First-principles data

With HSE, we obtain for ordered AlP0.5As0.5 [#29] a calculated minimum direct band gap of 1.346 eV.

Calculations on a (010) slab of ordered Mg0.5Cd0.5S0.75Se0.25 [#8] (film thickness 4.1 Å) with r²SCAN yield a calculated minimum direct band gap of 3.228 eV.

With HSE, we obtain for a (001) slab of YBiO4 [#13] (film thickness 8.2 Å) a calculated minimum direct band gap of 2.890 eV.

Calculations on a (001) slab of Cu2HfS2Se [#12] (film thickness 13.3 Å) with GGA-PBEsol yield a calculated minimum direct band gap of 0.454 eV.

Calculations on a (010) slab of Rb2ZrCl4Br2 [#12] (film thickness 7.2 Å) with DFT-LDA yield a calculated minimum direct band gap of 3.251 eV. When bulk Rb2ZrCl4Br2 (alloy, Fm-3m) is measured, the optical gap is 3.78 eV (optical band gap).

Calculations on a (001) slab of TlO4Br [#62] (film thickness 3.8 Å) with HSE yield a calculated minimum direct band gap of 5.290 eV.

Calculations on a (010) slab of HgSbTeI [#8] (film thickness 10.6 Å) with HISS yield a calculated minimum direct band gap of 1.619 eV.

With HISS+SOC, we obtain for a (11-20) slab of ordered Cd0.8Zn0.2S0.8Te0.2 [#160] (film thickness 6.2 Å) a calculated minimum direct band gap of 2.702 eV.

With HSE12, we obtain for a (11-20) slab of ordered Cd0.25Hg0.75Se0.5Te0.5 [#160] (film thickness 11.2 Å) a calculated minimum direct band gap of 1.395 eV.

Calculations on a (100) slab of ordered SrMg0.5Zn0.5Bi2 [#119] (film thickness 4.5 Å) with HSE yield a calculated minimum direct band gap of 0.868 eV.

Calculations on a sheet of lanthanum iodide (LaI3) [#63] (3L) with HISS yield a calculated minimum direct band gap of 3.068 eV.

With HISS, we obtain for Cd3STe2 [P3m1] a calculated minimum direct band gap of 1.312 eV.

With DFT-LDA, we obtain for a (11-20) slab of HfTe [#187] (film thickness 7.4 Å) (remark: doubtful: the gap is so narrow that the bands may be crossed or inverted) a calculated minimum direct band gap of 0.166 eV.

With HSE12, we obtain for a (100) slab of ordered In0.5Al0.5As0.5Sb0.5 [#31] (film thickness 10.8 Å) a calculated minimum direct band gap of 2.014 eV.

With HSE06@PBE, we obtain for KHgSe [#12] a calculated minimum direct band gap of 1.380 eV.

With PBEsol+D3, we obtain for the (100) surface of CaAuBiSe3 [P21/m] (15.1 Å film) a calculated minimum direct band gap of 0.454 eV.

Calculations on a (001) slab of Sr3Si2As4 [#15] (film thickness 12.4 Å) with HSE yield a calculated minimum direct band gap of 1.765 eV.

With HSE, we obtain for a (110) slab of YSc2In2N5 [#139] (film thickness 9.3 Å) a calculated minimum direct band gap of 1.238 eV.

With HSE, we obtain for a (001) slab of germanium (Ge) [#136] (H-terminated 10.0 Å slab) a calculated minimum direct band gap of 2.361 eV and a surface formation energy with respect to the bulk and H2 molecules of 0.119 J/m^2.

With GGA-PBEsol, we obtain for a (001) slab of CsTl2NbTe4 [#121] (film thickness 9.0 Å) a calculated minimum direct band gap of 1.646 eV.

Calculations on Hf3S4SeTe [Cm] with HSE06+D3 yield a calculated minimum direct band gap of 0.918 eV.

With HSE, we obtain for a (11-20) slab of InSnBr3 [#161] (film thickness 15.9 Å) a calculated minimum direct band gap of 2.586 eV.

With HSE, we obtain for a (110) film of lithium chloride (LiCl) (approximately 12 Å thick, with Ag on the outermost Li sites) a calculated minimum direct band gap of 3.491 eV.

Calculations on MoSSe [Pmmn] with HSE06+D3 yield a calculated minimum direct band gap of 1.843 eV.